Simulation summary

indium arsenide (110) surface, 13.1 Å thin film / r²SCAN / VBM depth below vacuum: 5.12 eV [measured: ionisation energy = 5.42 eV ((110) face)]
SnSiGe2 (110) surface (#122), H-passivated thin film, t = 4.2 Å / HSE06@PBE / VBM depth below vacuum: 5.28 eV
indium monotelluride (#194), two-dimensional structure, 1L / LDA / VBM depth below vacuum: 5.64 eV
Ga5AlN6 (10-10) surface (#157), 9.6 Å thin film / PBE / VBM depth below vacuum: 5.89 eV
aluminum nitride, (001) slab, approximately 8 Å thick, with Ga on the outermost Al sites / rSCAN / VBM depth below vacuum: 4.43 eV
calcium nitride hydride (11-20) surface (#164), 10.4 Å thin film / LDA / VBM depth below vacuum: 2.78 eV
CsKF2 (P4/mmm), (110) surface, 5.8 Å film / HSE06@PBE / VBM depth below vacuum: 6.86 eV
AlGa2As3 (100) surface (#44), 4.0 Å thin film / HSE06@PBE / VBM depth below vacuum: 5.76 eV
ZnMgO2 (11-20) surface (#156), 6.5 Å thin film / PBEsol / VBM depth below vacuum: 5.77 eV
Si (C2/m), (110) surface, 10.2 Å film, hydrogen-capped / LDA / VBM depth below vacuum: 4.83 eV
bismuth sulfide (#166), two-dimensional structure, 1L / r²SCAN+rVV10 / VBM depth below vacuum: 6.66 eV
LaNbO4 (I41/a), (001) surface, 11.7 Å film / PBEsol / VBM depth below vacuum: 6.89 eV
alpha-tin monoxide, two-dimensional structure, N = 3 layers / LDA / VBM depth below vacuum: 4.35 eV [measured: SnO (P4/nmm): ionisation energy = 4.65 eV (film, p-type, measured in air, photoelectron spectroscopy in air)]
hexagonal gallium(II) sulfide, two-dimensional structure, N = 2 layers / LDA / VBM depth below vacuum: 6.15 eV [measured: GaS (P63/mmc): ionisation energy = 6.5 eV]
CdBe3S3Se (11-20) surface (#160), 5.4 Å thin film / HSE03 / VBM depth below vacuum: 6.30 eV
chalcopyrite magnesium silicon arsenide (110) surface, 10.5 Å thin film / r²SCAN / VBM depth below vacuum: 5.42 eV